Zn3HgSe3Te [P3m1]
functional: PET-OMat-S (machine-learned potential)
remark: without LO-TO splitting
maximum zone-center phonon frequency (no LO-TO splitting): 210 cm-1

cadmium metaarsenate [P-31m]
functional: PBEsol
remark: without LO-TO splitting
maximum zone-center phonon frequency (no LO-TO splitting): 720 cm-1

SrPt2GeAl [I-4m2]
functional: PBEsol
remark: without LO-TO splitting
maximum zone-center phonon frequency (no LO-TO splitting): 282 cm-1

gallium monochloride [Cmcm], under uniaxial strain of +0.8% in the [001] direction
functional: rVV10
remark: without LO-TO splitting
maximum zone-center phonon frequency (no LO-TO splitting): 291 cm-1

Ni5Zr [Cmmm]
functional: r²SCAN
remark: without LO-TO splitting
maximum zone-center phonon frequency (no LO-TO splitting): 262 cm-1

NiWO4 [P-1]
functional: PBEsol
remark: not the ground state; doubtful: it relaxed to a cell whose proportions differ from the given one's by over 8%; without LO-TO splitting
maximum zone-center phonon frequency (no LO-TO splitting): 829 cm-1
observed: NiWO4 (P2/c): highest zone-centre phonon = 887 cm⁻¹ (powder, Raman scattering)

InHgAgS3 [Cm]
functional: PBEsol
remark: without LO-TO splitting
maximum zone-center phonon frequency (no LO-TO splitting): 320 cm-1

Ta2WCu [Fm-3m]
functional: LDA
remark: without LO-TO splitting
maximum zone-center phonon frequency (no LO-TO splitting): 187 cm-1

FeRh2In [P4/mmm], -4.5% uniaxial strain along [100], other dimensions held
functional: MACE-MPA-0 (machine-learned potential)
remark: without LO-TO splitting
maximum zone-center phonon frequency (no LO-TO splitting): 218 cm-1

Pd5Si [R32]
functional: r²SCAN
remark: without LO-TO splitting
maximum zone-center phonon frequency (no LO-TO splitting): 239 cm-1

BiSnCu [F-43m]
functional: r²SCAN
remark: without LO-TO splitting
maximum zone-center phonon frequency (no LO-TO splitting): 106 cm-1

Cu4AgHf [F-43m]
functional: HSE06
remark: without LO-TO splitting
maximum zone-center phonon frequency (no LO-TO splitting): 317 cm-1